DFT results

Task: estimate the GGA-PBEsol result for HfWO5 (Pmn2_1) (at 16 gigapascals).
Answer: calculated Eg 0.75 eV

Task: estimate the GGA-PBEsol result for InGaAlN3 (Cc).
Answer: electron effective mass m* 0.18 m0

Task: estimate the MACE-MPA-0 (machine-learned potential) result for Pb2OFCl (Cmme) (biaxially strained by +0.8% in the (001) plane).
Answer: ΔE vs. the undeformed cell 0.546 meV/atom and direction-averaged in-plane stress σip (positive for tension) 0.481 GPa

Task: estimate the GGA-PBEsol result for L12 MnPd3 (Pm-3m).
Answer: elastic constant C11 233.0 GPa, elastic constant C12 159.4 GPa, elastic constant C44 101.7 GPa, isotropic Poisson ratio (VRH) 0.336, longitudinal sound speed in the polycrystalline material 5.023 km/s and polycrystalline transverse sound velocity 2.495 km/s

Task: estimate the PBE+D3(BJ) result for HfSSe (P-3m1).
Answer: B0 37 GPa

Task: estimate the r2SCAN+D3(BJ)-ATM result for LaScAl2O6 (R32).
Answer: E_form -3.53 eV/atom

Q: What does GGA-PBE give for MnFePtNi (Pmmm)?
A: The a-axis length is 3.666 angstrom, the b-axis lattice constant is 3.776 angstrom, the lattice constant c is 3.796 angstrom, the density is 11.52 g/cm^3, the mean distance to the closest neighbouring atom is 2.631 angstrom and the shortest center-to-vertex distance in the Pt coordination polyhedron is 2.631 angstrom.

Q: What does PBE+D3 give for alpha-quartz SiO2 (remark: doubtful: it includes the strain energy of another functional's geometry)?
A: The relative energy vs. the P6422 polymorph is -29.57 meV/atom.

Q: What does GGA-PBE give for Ga2ZnO4 (R3m)?
A: The E_form is -1.67 eV/atom.

Task: estimate the r²SCAN result for PbCl2 (P42/mnm) (on the lattice of CaCl2).
Answer: reciprocal of the direction-averaged inverse hole effective mass 0.876 m0

Task: estimate the PET-MAD-S 1.6 (machine-learned potential) result for Hf2Si3C5 (R3m) (remark: without LO-TO splitting).
Answer: highest-frequency Γ mode without LO–TO splitting 884 cm⁻¹

Task: estimate the RPBE result for ScInN2 (R-3m) (remark: doubtful).
Answer: electron effective mass m* 0.22 m0

Q: What does PET-MAD-S 1.6 (machine-learned potential) give for CsAgF2 (R-3m)?
A: The lowest q = 0 optical phonon frequency ν_opt (minus sign if imaginary) is 65.55 cm⁻¹.

Q: What does r2SCAN+D3(BJ) give for Bi2SeTe2 (R3m)?
A: The mean atomic volume is 32.7 Å³ per atom.

Q: What does GGA-PBE give for Ti5Al2C3 (R-3m) (-3% biaxial strain in the (0001) plane)?
A: The average DOS within approximately ±0.2 eV of the Fermi level is 0.366 states/eV per atom, the ΔE vs. the undeformed cell is 29.50 meV/atom and the direction-averaged in-plane stress σip (positive for tension) is -12.36 GPa.

Task: estimate the WC result for ordered Cd0.5Hg0.5Se (P-4m2) (biaxially strained by -1% in the (001) plane).
Answer: mean atomic volume 29.1 Å³ per atom

Q: What does LDA give for NiAl4 (C2/m)?
A: The shortest center-to-vertex distance in the Ni coordination polyhedron is 2.472 angstrom and the d_max from Ni to its first coordination shell is 2.724 angstrom.

Q: What does PBE+D3 give for Al2Se3 (C2/m)?
A: The mean atomic volume is 22.4 Å³ per atom.
In the lab, Al2Se3 (Cc) shows a volume of 24.63 Å³/atom (diffraction).

Task: estimate the r²SCAN result for Ta3N5 (Imm2) (biaxially strained by +1.5% in the (001) plane).
Answer: a-axis length 3.480 angstrom, b-axis lattice constant 10.79 angstrom, lattice constant c 5.029 angstrom, density 10.78 g/cm^3, mean distance to the closest neighbouring atom 2.023 angstrom and shortest center-to-vertex distance in the N coordination polyhedron 1.992 angstrom
Measurements on unstrained Ta3N5 (Ti3O5 type, C2/m) find a density of 10.04 g/cm³ (calculated from lattice constants, electron diffraction).

Q: What does HSE06@PBE give for ordered ZnSn0.5Ge0.5O3 (R3) (at 16 gigapascals)?
A: The calculated Eg is 3.99 eV.

Q: What does GGA-PBE give for beta-FeB (Pnma) (+2.4% biaxial strain in the (001) plane)?
A: The mean atomic volume is 8.2 Å³ per atom.
Experimentally, unstrained FeB (Pnma) has a volume of 8.23 Å³/atom (300 K, diffraction).

Task: estimate the PBEsol+SOC result for a two-dimensional structure of InAlO3.
Answer: calculated direct band gap 1.620 eV

Q: What does LDA give for Ta2O5 (Pbam) (-1.2% biaxial strain in the (010) plane)?
A: The reciprocal of the direction-averaged inverse hole effective mass is 4.517 m0, the ΔE vs. the undeformed cell is 1.339 meV/atom and the direction-averaged in-plane stress σip (positive for tension) is -0.783 GPa.

Task: estimate the GGA-PBEsol result for Cd2SeTe (P3m1) (+1.6% biaxial strain in the (0001) plane).
Answer: strain perpendicular to the (0001) plane -1.339 %

Q: What does LDA give for half-Heusler HfNiSn (remark: without LO-TO splitting)?
A: The highest-frequency Γ mode without LO–TO splitting is 235 cm⁻¹.

Q: What does GGA-PBE give for Al5BN6 (P3m1)?
A: The calculated Eg is 4.01 eV.

Task: estimate the rigid-ion Morse (force field) result for MgFe2O4 (I41/amd) (+2.4% biaxial strain in the (100) plane) (remark: doubtful).
Answer: ΔE vs. the undeformed cell 11.28 meV/atom and direction-averaged in-plane stress σip (positive for tension) 7.245 GPa

Task: estimate the GGA-PBE result for FeCo3PtNi3 (P4mm).
Answer: average DOS within approximately ±0.2 eV of the Fermi level 1.043 states/eV per atom, electron spin polarization in an energy window around EF -65.81 % and largest on-site spin moment 2.780 μB

Q: What does GGA-PBEsol give for ordered In0.25Ga0.5Sc0.25N (P3m1) (+1% [0001] uniaxial strain) (remark: without LO-TO splitting)?
A: The highest-frequency Γ mode without LO–TO splitting is 673 cm⁻¹.

Task: estimate the GGA-PBE result for VNbC2 (P4/mmm).
Answer: average DOS within approximately ±0.4 eV of the Fermi level 0.525 states/eV per atom and E − E(R-3m ordering) 32.49 meV/atom

Q: What does MACE-MPA-0 (machine-learned potential) give for MnCo3 (Pmmm)?
A: The modulus of rigidity (Hill average) is 82.34 GPa, the polycrystalline Young's modulus (Hill) is 199.0 GPa, the isotropic Poisson ratio (VRH) is 0.208, the longitudinal sound speed in the polycrystalline material is 5.096 km/s, the polycrystalline transverse sound velocity is 3.093 km/s and the ΘD (elastic) is 455.1 K.

Task: estimate the GGA-PBE result for ordered Cd0.5Hg0.5S0.5Se0.5 (R3m) (at 4 gigapascals) (remark: without LO-TO splitting).
Answer: highest-frequency Γ mode without LO–TO splitting 260 cm⁻¹